Calculated properties

Crystal, Symmetry, experiment, Theory, Atomic volume [Å³/atom]
hexagonal SbF3, P6_3/mmc, SbF3 (Ama2): volume 16.76 Å³/atom (diffraction), DFT (r2SCAN), 12.1
tetragonal YPt2Ni, P4/mmm, -, PET-OMat-S (machine-learned potential), 16.6
tetragonal Ni5TlP, P4/mmm, -, r2SCAN+rVV10, 12.3
rhombohedral Mg2Cd3S2Te3, R3m, -, DFT (r2SCAN), 30.3